- Ga₃AlN₄ (space group P3m1), ε_[0001] = +0.8%, uniaxial: PBEsol+D3 CBM effective mass 0.20 mₑ
- VAl₅ (space group R-3c), under biaxial strain of -1% in the (0001) plane: GGA-PBE average volume per atom 15.1 Å3/atom
- Hf₂CN (space group R-3m): GGA-PBEsol DOS near EF (about ±0.2 eV) 0.220 states/eV per atom, Fermi velocity averaged over the Fermi surface 9.127 10⁵ m/s
- BiSbTe₃ (space group P2₁/m), under biaxial strain of -1% in the (001) plane: PBE+D3(BJ) average volume per atom 32.6 Å3/atom
- Sn₃SiO₈ (space group Immm), under biaxial strain of +0.75% in the (001) plane: GGA-PBEsol average volume per atom 11.2 Å3/atom
- Cd₂MgSe₃ (space group P3m1): GGA-PBEsol D_calc 4.886 g cm⁻³, average distance from each atom to its closest neighbor 2.603 angstrom, unit-cell parameter a 4.276 angstrom, c-axis length 10.43 angstrom, ⟨d⟩ from the Mg site to its 4 NNs 2.582 angstrom
- MgTiO3 (space group C2/m): GGA-PBE (remark: doubtful) CBM effective mass 5.14 mₑ
- Hf₂Ta₃WC₆ (space group Cm), under biaxial strain of +2% in the (001) plane: SevenNet-0 (machine-learned potential) average volume per atom 11.7 Å3/atom
- LaYAl₂O₆ (space group Imm2), under biaxial strain of +1.5% in the (001) plane: GGA-PBE elastic strain energy 5.042 meV per atom, mean in-plane stress (negative in compression) 5.136 GPa
- NiAs-type nickel sulphide: PET-OMat-S (machine-learned potential) enthalpy of formation -0.28 eV per atom; vs measured: formation enthalpy = -92.8 kJ/mol (NiAs type, 298 K)
- arsenic, two-dimensional structure: rev-vdW-DF2 electron affinity χ 3.97 eV
- BaFe₂As₂O₈ (space group R-3): PBE+U unit-cell parameter a 5.088 angstrom, c-axis length 24.28 angstrom
- FeSi2 (space group P4/mmm), +0.75% uniaxial strain along [100]: PET-OMat-S (machine-learned potential) average volume per atom 12.6 Å3/atom; vs measured: unstrained FeSi2 (P4/mmm): volume = 12.88 Å³/atom (diffraction)
- NiZnN₂Cl₂ (space group Amm2): rev-vdW-DF2 DOS near EF (about ±0.2 eV) 0.418 states/eV per atom
- Co₄GaGe₃ (space group R3): DFT-LDA total magnetic moment per atom 0.08 Bohr magnetons per atom
- Ti₂SiO₆ (space group C2), ε_[001] = -1%, uniaxial: AM05 (remark: doubtful) hole effective mass (harmonic mean over directions) 1.874 mₑ, elastic strain energy 0.320 meV per atom, uniaxial stress (+ tensile, − compressive) -0.528 GPa